PET-MAD-S 1.6 (machine-learned potential) predicts that B4AlSbP2As2 [#44] has a bulk modulus of 122 GPa.
GGA-PBEsol gives the (010) surface of InAl2Sb3 [Imm2] (6.7 Å film) an electron work function of 4.87 eV.
WC predicts that AgCu4Sn [#216] has a near-Fermi-level density of states (DOS, window half-width ≈ 0.4 eV) of 0.372 states/eV per atom.
PBEsol+SOC gives a (0001)-oriented Co3Pd surface [#194] (slab thickness = 8.2 Å) a near-Fermi-level density of states (DOS, window half-width ≈ 0.2 eV) of 0.893 states/eV per atom, a largest atomic spin magnetic moment of 1.837 μB and a largest orbital moment magnitude on any atom of 0.089 μB.
DD-r²SCANH gives the Br(S) defect (site 1 of 2) in BaCu2SnS4 [#152] (site fraction 1/12) (remark: doubtful: a hybrid seldom loses a moment, so this one has probably kept a false state from its start) a calculated width of the largest electronic gap close to E_F of 0.743 eV, a calculated HOMO-LUMO energy gap ΔE_HL of 0.000 eV, a total magnetization of the cell of 0.000 μB and a largest atomic spin magnetic moment of 0.000 μB. Experiment gives undoped BaCu2SnS4 (P3121) a band gap of 1.96 eV (powder, 295 K, diffuse reflectance).
GGA-PBEsol gives Y2ZrRh3 [#164] a V/N of 18.7 Å3/atom.
WC gives CsKH2Br4 [I422] a bulk modulus of 13 GPa.
HSE predicts that a (10-10)-oriented slab of MgAl2B6 (film thickness ca. 14 Å, Miller–Bravais indices {11-20} in the hexagonal parent, Sn substitution at the outermost Al positions) has a near-Fermi-level density of states (DOS, window half-width ≈ 0.2 eV) of 0.142 states/eV per atom.
r²SCAN predicts that Zn7SSe6 [Imm2] has a unit cell dimension a of 3.979 Å, a b lattice parameter of 27.86 Å and a lattice parameter c of 5.621 Å.
PET-OMat-S (machine-learned potential) gives a (001)-oriented Pt2Ni surface [#139] (slab thickness = 16.5 Å) a γ_surf of 1.82 J m-2.
MACE-MPA-0 (machine-learned potential) predicts that Ca3Cu7Zn2 [#166] has a V/N of 17.0 Å3/atom.
r²SCAN+SOC gives a (100)-oriented LaGa3Al surface [#107] (slab thickness = 6.7 Å) (remark: doubtful) a near-Fermi-level density of states (DOS, window half-width ≈ 0.2 eV) of 0.405 states/eV per atom.
HSE predicts that the neutral V(Zr) defect in Zr2MoCu [#225] (32-atom supercell, referenced to the pure elements) (remark: doubtful: it includes the strain energy of another functional's geometry) has a formation energy of 3.70 eV.
LDA gives the Ge(Si) defect in Li2SiO3 [#36] (site fraction 1/6) (remark: doubtful: it includes the strain energy of another functional's geometry) a substitution energy E_sub of 3.86 eV.
GGA-PBEsol gives the Sb(Mg) defect in MgCoF5 [#15] (site fraction 1/8) (remark: not the ground state) a total magnetization of the cell of 31 μB and a largest atomic spin magnetic moment of 3.021 μB.
MACE-MPA-0 (machine-learned potential) predicts that the neutral Se(i) defect in ZnAl2Se4 [#111] (56-atom supercell, referenced to the pure elements) (remark: doubtful) has a formation energy of 1.78 eV.
r²SCAN gives the (100) surface of BaNiSi [P4/nmm] (12.0 Å film) a calculated E_gap of 0.00 eV.
mBEEF gives a freestanding sheet of Ag2RhBr6 [#162] (1 ML) a near-Fermi-level density of states (DOS, window half-width ≈ 0.2 eV) of 1.206 states/eV per atom.
BEEF-vdW gives Ba4SO3 [#215] a VRH shear modulus G of 5.71 GPa, an isotropic Young's modulus in the Voigt–Reuss–Hill (VRH) scheme of 16.36 GPa, a maximum zone-centre phonon frequency ω_max of the modelled cell of 331.3 cm^-1, an enthalpy of mixing ΔH_mix from the F-43m end members BaO and BaS of 48.66 meV per atom, a Hill-averaged Poisson ratio of 0.432 and an aggregate compressional wave velocity V_P of 3.329 km/s.
HSE gives a (110)-oriented slab of Zr3Ti2Zn (approximately 9 Å thick, with V on the outermost Ti sites) an electron work function of 3.99 eV.
PET-MAD-S 1.6 (machine-learned potential) predicts that Ga substituting for Si (site 1 of 4) in Sn4Si4C3Ge5 [P1] (1 in 8) has a substitution energy E_sub of -0.46 eV.
HSE predicts that Zr substituting for Ti in AgMnTiS4 [Imma] (1 in 4) (remark: doubtful: it relaxed to a cell whose proportions differ from the given one's by over 8%) has a near-Fermi-level density of states (DOS, window half-width ≈ 0.4 eV) of 0.053 states/eV per atom, a total magnetization of the cell of 0.000 μB and a largest atomic spin magnetic moment of 4.007 μB.
vdW-DF2 predicts that a (001)-oriented K2VBr6 surface [#12] (slab thickness = 11.8 Å) has a largest atomic spin magnetic moment of 1.274 μB.
r²SCAN gives the Ta(Ni) defect in spinel Ni2GeO4 (site fraction 1/8) a unit cell dimension a of 8.335 Å, a doped-site bond distance d_avg, averaged over the 6 nearest neighbours of 2.063 Å and a lattice volume change on a per-atom basis of 4.172 %.